Computed values

Ge3As4 (space group P31c); PBEsol0; calculated bandgap 0.69 eV
ordered Hf0.8Ti0.2N (space group C2/m); DFT (PBEsol); lattice parameter along the a axis 10.43 Å; b-axis lattice constant 3.143 Å; lattice parameter c 7.697 Å; ρ 12.57 g cm⁻³; mean nearest-neighbour (NN) spacing 2.198 Å; conventional unit cell angle β 119.5 degrees
CdNi3Sn4O12 (space group Im-3); r2SCAN meta-GGA; largest on-site spin moment 1.680 μ_B
ε-FeSi (space group P213), -4.5% uniaxial strain along [111]; DFT (PBEsol); lattice parameter along the a axis 4.374 Å; ρ 6.676 g cm⁻³; mean nearest-neighbour (NN) spacing 2.239 Å; shortest Fe nearest-neighbour distance 2.190 Å; maximum distance from Fe to its first-shell neighbors 2.742 Å; mean lateral strain ε_lat 1.107 %; vs experimental value: unstrained FeSi (P213): a = 4.483 Å, density 6.1 g/cm³
rhombohedral BaTiO3 (space group R3m), +3% biaxial strain in the (0001) plane; DFT (PBEsol); volume 13.5 Å^3/atom; vs experimental value: unstrained BaTiO3 (R3m): volume 12.84 Å³/atom (diffraction)
ordered Sn0.0625Ge0.0625Si0.875 (space group P-42m); PBE0@PBE; calculated lowest direct bandgap 1.453 eV
Li2LuInI6 (space group Fm-3m); PET-OMat-S (machine-learned potential); lowest optical phonon frequency at Γ (imaginary shown as negative) -143.6 cm-1
SnMoSe4 (space group P2/m); LDA (VWN); average DOS within approximately ±0.2 eV of the Fermi level 0.549 states/eV per atom
Mg3HgSTe3 (space group Pmm2); DFT (PBEsol); directionally averaged hole effective mass (harmonic mean) 0.311 m0; Voigt–Reuss–Hill shear modulus 12.70 GPa; isotropic Young's modulus in the Voigt–Reuss–Hill (VRH) scheme 34.49 GPa
YScSi (space group I4/mmm); DFT-LDA; volume 21.3 Å^3/atom
GeSe (space group P6_3mc), at 2 GPa; GLLB-SC; calculated lowest direct bandgap 1.529 eV; vs experimental value: GeSe (Pnma) at ambient pressure: smallest direct gap 1.15 eV (single crystal, room-temperature absorption)
HfTaS2Te2, two-dimensional crystal; DFT (PBE); work function φ 4.69 eV
WReS3Se (space group P3m1); PBE+D3(BJ); net magnetization 0.09 μB/atom
VC (space group Fm-3m), on the lattice of TaC; WC; net magnetization 0.00 μB/atom
BaSrNbTiO6 (space group Pmmm); r2SCAN meta-GGA; ρ 5.919 g cm⁻³; mean nearest-neighbour (NN) spacing 2.170 Å; lattice parameter along the a axis 4.022 Å; b-axis lattice constant 5.669 Å; lattice parameter c 5.681 Å; avg. NN distance at the Nb site (6 neighbors) 2.010 Å
KLiTe (space group P4/nmm), -2% biaxial strain in the (001) plane; HSE03; calculated bandgap 3.01 eV
PbGeTi2O6 (space group P4/mmm), at 20 GPa; TPSS; calculated bandgap 1.72 eV
10H-ZnS, started as P63mc (form 1); PBE0@PBE; calculated bandgap 3.92 eV; vs experimental value: ZnS (sphalerite, F-43m): band gap 3.54 eV (298 K)
Ta5Ge3 (space group I4/mcm), -1% biaxial strain in the (001) plane; r2SCAN meta-GGA; volume 16.3 Å^3/atom
ScPb2NbO6 (space group Pmm2), +1.5% uniaxial strain along [010]; r2SCAN meta-GGA; maximum distance from O to its first-shell neighbors 2.247 Å; mean lateral strain ε_lat -0.517 %
ZnGeN2 (space group R-3m), +1.5% biaxial strain in the (10-10) plane; DFT (PBEsol); average electron effective mass 0.38 m0
SiGe (space group Pmma), -1% biaxial strain in the (100) plane; DFT (PBEsol); lattice parameter along the a axis 3.938 Å; b-axis lattice constant 3.884 Å; lattice parameter c 5.476 Å; ρ 3.994 g cm⁻³; mean nearest-neighbour (NN) spacing 2.370 Å; shortest Ge nearest-neighbour distance 2.381 Å
InN, +0.5% biaxial strain in the (11-20) plane; DFT (PBEsol); volume 15.6 Å^3/atom; vs experimental value: unstrained InN (P63mc): volume 15.39 Å³/atom (diffraction)
Zr3Tl (space group Pm-3n); DFT (PBEsol); ρ 9.116 g cm⁻³; mean nearest-neighbour (NN) spacing 2.875 Å; lattice parameter along the a axis 5.585 Å; avg. NN distance at the Tl site (12 neighbors) 3.122 Å